First-principles data

When B2 S6 Sn1 Ti1 [R-3, #148] (ε_biax = +1% in the (0001) plane) is calculated with r2SCAN, the atomic volume is 20.3 Å3/atom.
We ran PBEsol on MnP-type NiGe (ε_biax = +1.6% in the (010) plane) and found that its atomic volume is 13.2 Å3/atom. In the lab, unstrained NiGe (Pnma) shows a volume of 13.40 Å³/atom (diffraction).
When Ag1 Cl3 Na2 [Immm, #71] (ε_biax = +1% in the (001) plane) is calculated with PBE0, the atomic volume is 22.5 Å3/atom.
When Se1 Sn1 Te1 [P-3m1, #164] is calculated with LDA, the atomic volume is 26.1 Å3/atom.
When Ga3AlPAs3 [Pmm2] is calculated with PBEsol, the atomic volume is 22.1 Å3/atom.
We ran SevenNet-l3i5 (machine-learned potential) on As1 Au1 O2 [P2_1/m, #11] (ε_biax = +1.6% in the (001) plane) (remark: doubtful: it relaxed to a cell whose proportions differ from the given one's by over 8%) and found that its atomic volume is 16.7 Å3/atom.
When Zn2Hf2SO5 [P1] is calculated with PBEsol, the atomic volume is 12.8 Å3/atom.
When Ba4B2O6BrCl [P3m1] is calculated with r2SCAN+D3(BJ)-ATM, the atomic volume is 20.3 Å3/atom.
When CaPdRhGe2 [I-4m2] is calculated with HSE06, the atomic volume is 18.1 Å3/atom.
When Ca2 Fe1 O3 [P-3m1, #164] is calculated with r2SCAN, the atomic volume is 12.3 Å3/atom.
We ran LDA on K3 Li1 O2 [Pn-3m, #224] and found that its atomic volume is 17.7 Å3/atom.
We ran r2SCAN on Fe6AlGaSi4 [I4/mmm] and found that its atomic volume is 10.6 Å3/atom.
When Te4 V1 [C2/c, #15] is calculated with rVV10, the atomic volume is 30.1 Å3/atom.
We ran HISS on Ba2 O3 Pd1 [Immm, #71] and found that its atomic volume is 17.2 Å3/atom. Experimentally, it has a volume of 17.39 Å³/atom (diffraction).
When Ag3 Ba1 La2 [P4/mmm, #123] is calculated with mBEEF, the atomic volume is 29.8 Å3/atom.
We ran r2SCAN+rVV10 on Cu3 Ga1 [I4/mmm, #139] and found that its atomic volume is 12.0 Å3/atom.